First-principles data

Compound; Symmetry; System; Method; Remark; Result; experiment
Nb3Sn; Pm-3m; -; DFT (PBE); doubtful; mean magnitude of the group velocity on the Fermi surface 2.970 10⁵ m/s; -
tetragonal copper(I) aluminate; P4mm; -; DFT (PBE); -; mean magnitude of the group velocity on the Fermi surface 1.684 10⁵ m/s; -
trigonal HfMoN2; P-3m1; uniaxial [1-100] strain of +0.75%; SCAN; doubtful; mean magnitude of the group velocity on the Fermi surface 3.585 10⁵ m/s; -
orthorhombic Li2ScTa; Pmm2; +1.5% uniaxial deformation along [100], cell otherwise fixed; DFT (PBEsol); -; "mean magnitude of the group velocity on the Fermi surface 3.159 10⁵ m/s; energy relative to the unstrained structure 1.406 meV per atom; σ_uniaxial (tensile > 0) 1.749 GPa"; -
trigonal PdAgCuIn; P3m1; -; DFT (PBEsol); doubtful; mean magnitude of the group velocity on the Fermi surface 7.455 10⁵ m/s; -
hcp Zn; P63/mmc; -; DFT (PBE); doubtful; mean magnitude of the group velocity on the Fermi surface 14.50 10⁵ m/s; -
trigonal Ag2CuSn; P3m1; at a pressure of 5 GPa; DFT-LDA; doubtful; mean magnitude of the group velocity on the Fermi surface 9.363 10⁵ m/s; -
orthorhombic Ti2SeS; Imm2; biaxial ε_∥ = -1.5%, (100) plane; r²SCAN+SOC; -; mean magnitude of the group velocity on the Fermi surface 2.581 10⁵ m/s; -
4H-gold; -; -; TPSS; doubtful; mean magnitude of the group velocity on the Fermi surface 13.22 10⁵ m/s; -
theta-CuGa2; -; biaxial ε_∥ = +4.5%, (001) plane; PBE+D3(BJ); doubtful; "mean magnitude of the group velocity on the Fermi surface 10.19 10⁵ m/s; energy relative to the unstrained structure 21.89 meV per atom"; -
hexagonal manganese monotelluride; P63/mmc; -; PW91; -; "mean magnitude of the group velocity on the Fermi surface 3.327 10⁵ m/s; largest on-site spin moment 3.732 Bohr magnetons"; ordered moment 5 μB (NiAs type, for Mn)
LaSn2Pb; P4/mmm; -; LAK; doubtful; mean magnitude of the group velocity on the Fermi surface 6.138 10⁵ m/s; -
rock salt cerium monoantimonide; -; under biaxial strain of +2% in the (001) plane, other dimensions fixed; DFT (PBEsol); -; "mean magnitude of the group velocity on the Fermi surface 0.635 10⁵ m/s; largest on-site spin moment 0.747 Bohr magnetons; energy relative to the unstrained structure 11.76 meV per atom; average in-plane stress (σ_xx + σ_yy)/2 (tensile > 0) 2.966 GPa"; unstrained CeSb (magnetically ordered phases, Fm-3m): ordered moment 2 μB (for Ce, quoted from earlier experiments)
tetragonal LaReZn2; P4/mmm; -; DFT (PBE); -; mean magnitude of the group velocity on the Fermi surface 3.172 10⁵ m/s; -
full-Heusler FeCo2Si; -; -; DFT (PBE); -; "mean magnitude of the group velocity on the Fermi surface 3.064 10⁵ m/s; largest on-site spin moment 2.772 Bohr magnetons"; ordered moment 2.6 μB (L2_1 full Heusler, for Fe, 300 K, XMCD at L2)
orthorhombic AgAl3; Cmmm; in the CuAl3 lattice; DFT (PBE); doubtful; mean magnitude of the group velocity on the Fermi surface 10.26 10⁵ m/s; -
hexagonal tungsten mononitride; P-6m2; biaxial ε_∥ = +3%, (0001) plane; DFT (PBEsol); -; "mean magnitude of the group velocity on the Fermi surface 6.981 10⁵ m/s; energy relative to the unstrained structure 35.01 meV per atom; average in-plane stress (σ_xx + σ_yy)/2 (tensile > 0) 18.43 GPa"; -
B2 FeCo; -; -; r2SCAN meta-GGA; doubtful; mean magnitude of the group velocity on the Fermi surface 5.540 10⁵ m/s; -
NbN; Fm-3m; -; DFT (PBEsol); doubtful; mean magnitude of the group velocity on the Fermi surface 8.461 10⁵ m/s; -
hcp metallic silver; -; hcp (A3) input geometry; revPBE; doubtful; mean magnitude of the group velocity on the Fermi surface 13.22 10⁵ m/s; -
hexagonal Cd2Bi; P6/mmm; in the In2Bi lattice; DFT-LDA; -; mean magnitude of the group velocity on the Fermi surface 8.262 10⁵ m/s; -
rhombohedral ZrSeTe; R3m; -; DFT (PBEsol); -; mean magnitude of the group velocity on the Fermi surface 2.403 10⁵ m/s; -
trigonal InTlNSb; P3m1; -; DFT-LDA; doubtful; mean magnitude of the group velocity on the Fermi surface 5.928 10⁵ m/s; -
TaN; P63/mmc; -; DFT (PBE); doubtful; mean magnitude of the group velocity on the Fermi surface 4.098 10⁵ m/s; -